DFT results

hexagonal NbW$_{3}$S$_{2}$Se$_{6}$ [#187]
functional: rev-vdW-DF2
a-axis lattice constant: 3.301 Å
c-axis lattice parameter: 25.75 Å
calculated density: 8.082 g/cm³
mean nearest-neighbour distance: 2.519 Å

InS [Pnnm], -1.5% uniaxial strain along [100]
functional: GLLB-SC
theoretical band gap: 2.76 eV
experimental value: unstrained InS (Pnnm): band gap = 1.9 eV (single crystal, 300 K, optical measurements)

Cu3N [Pm-3m]
functional: LDA
mean atomic volume: 13.0 Å³/atom
experimental value: volume = 13.87 Å³/atom (diffraction)

monoclinic MgGaAlS$_{3}$Se [#8]
functional: PBEsol
remark: doubtful
m$_{h}$* (harmonic average over directions): 1.303 m₀

hexagonal Rb$_{2}$NaP [#194]
functional: SevenNet-0 (machine-learned potential)
remark: without LO-TO splitting
maximum zone-center phonon frequency (no LO-TO splitting): 161 cm^-1

A15 Cr$_{3}$Rh, +1% biaxial strain in the (001) plane, other dimensions held
functional: HISS
theoretical band gap: 0.00 eV
experimental value: unstrained Cr3Rh (A15, Pm-3n): band gap = 0 eV (a metal, no gap)

rhombohedral Sc$_{8}$Ge$_{4}$N [#166], at 5 GPa
functional: MACE-MPA-0 (machine-learned potential)
mean atomic volume: 18.6 Å³/atom

tetragonal MgCd$_{3}$Te$_{4}$ [#115]
functional: revTPSS
theoretical band gap: 1.26 eV

TaWCo6 [Pmm2], +2% biaxial strain in the (001) plane
functional: PET-OMat-S (machine-learned potential)
mean atomic volume: 12.2 Å³/atom

cubic NbCoNiAl [#215]
functional: MS-B86bl
DOS spin polarization near E$_{F}$: -24.85 %
maximum spin magnetic moment on a single atom: 1.324 μB

cubic MnIr$_{3}$Ga$_{4}$ [#229]
functional: BEEF-vdW
remark: not the ground state
density of states N(E) averaged over approximately E$_{F}$ ± 0.2 eV: 0.574 states/eV per atom
DOS spin polarization near E$_{F}$: -65.24 %
maximum spin magnetic moment on a single atom: 1.538 μB

hexagonal HfMnC [#189]
functional: HSE06
density of states N(E) averaged over approximately E$_{F}$ ± 0.2 eV: 0.151 states/eV per atom